Al2Au2C3 (space group R3m, #160), at a pressure of 4.5 GPa; GGA-PBEsol; volume: 12.8 Å³/atom
AgNi2IO6 (space group R3), +1% biaxial strain in the (0001) plane; GGA-PBEsol (remark: not the ground state); volume: 11.4 Å³/atom
A15 Mo3Ge, at a pressure of 4.5 GPa; LDA; volume: 14.3 Å³/atom
Ag (space group Im-3m, #229), at a pressure of 10 GPa; LDA; volume: 15.1 Å³/atom; vs experiment: Ag (Fm-3m) at ambient pressure: volume 17.06 Å³/atom (diffraction)
P8S9 (space group R-3m); rev-vdW-DF2; volume: 18.3 Å³/atom
K2MoOCl5 (space group I4mm), -1% uniaxial strain along [100]; r²SCAN; volume: 25.5 Å³/atom; vs experiment: unstrained K2MoOCl5 (Pnma): volume 25.21 Å³/atom (diffraction)
PbS3 (space group P21/m, #11), at a pressure of 6 GPa; r²SCAN+rVV10; volume: 21.3 Å³/atom
Cs2O8IBr (space group I-4m2); GGA-PBEsol; volume: 21.0 Å³/atom